First-principles data

At the LDA (VWN) level, CaAt₂ (P3̄m1) shows an electron effective mass of 0.20 m_e.
According to rVV10, C10H10FeN4O10 (P-1) (at 3 GPa) has a volume of 8.7 Å³/atom. Experiment gives C10H10FeN4O10 (P-1) at ambient pressure a volume of 10.39 Å³/atom (298 K, diffraction).
At the TPSS level, ordered PtNiGe₁.₅Si₀.₅ (Pm) shows a density of states within about 0.2 eV of the Fermi level of 0.356 states/eV per atom.
According to PET-OMAD-S (machine-learned potential), ordered Ga₀.₇₅Al₀.₂₅P₀.₆₂₅Sb₀.₃₇₅ (R3m) (+1.6% biaxial strain in the (11-20) plane) has a volume of 23.7 Å³/atom.
According to r2SCAN+D3(BJ), C₅H₇N₃O₃ (P2₁/c) (at 6 GPa) has a volume of 7.4 Å³/atom. In the lab, C5H7N3O3 (P21/c) at ambient pressure shows a volume of 9.42 Å³/atom (90 K, diffraction).
According to DFT (PBEsol), YMnFeGe₂ (I4̄m2) (+0.75% biaxial strain in the (001) plane) has a density of states within about 0.2 eV of the Fermi level of 0.464 states/eV per atom, a spin polarisation near the Fermi level of -10.44 %, a largest spin moment on one atom of 2.363 μB, a magnetocrystalline anisotropy (positive for an easy axis) of 0.088 meV/atom, a magnetocrystalline anisotropy per volume (positive for an easy axis) of 0.880 MJ/m³ and an orbital moment of the most magnetic element of 0.024 μB.
According to DFT (r2SCAN), MgCd₂Sn₂Te₅ (R3̄m) has a bulk modulus of 49 GPa.
According to DFT (PBEsol), In4NPSb2 (P3m1) has a volume of 26.8 Å³/atom.
At the PBEsol+DMFT level, Fe₅Si (P6̄2m) (+0.5% biaxial strain in the (0001) plane) shows a calculated band gap of 0.00 eV.
According to TM, Cr₇Ge (Pm3̄) has a density of states within about 0.2 eV of the Fermi level of 0.831 states/eV per atom.
At the SevenNet-0 (machine-learned potential) level, SrPtSb (P63/mmc) shows an elastic constant C44 of 13.51 GPa, a Poisson's ratio (Hill average) of 0.373, a longitudinal speed of sound in a polycrystal of 3.309 km/s, a transverse speed of sound in a polycrystal of 1.487 km/s and an elastic Debye temperature of 165.0 K.
At the MEAM (force field) level, Ti (R3̄m) (-1.6% uniaxial strain along [1-100]) shows a volume of 17.5 Å³/atom. In experiments on unstrained Ti (P63/mmc), the volume is 17.66 Å³/atom (diffraction).